First-principles data

When triclinic silver bismuth tungstate (space group P-1) is calculated with PBEsol, the ΔHf is -1.75 eV/atom.
When rhombohedral ordered Ga₀.₂₅Al₀.₇₅N (space group R3m) (+2% biaxial strain in the (0001) plane) is calculated with GW (G₀W₀@PBE), the computed smallest valence-to-conduction band gap at the same k-point is 4.351 eV. Measurements on Ga0.25Al0.75N (alloy, P63mc) find a band gap of 5.2 eV (film, doped, 295 K, photoluminescence).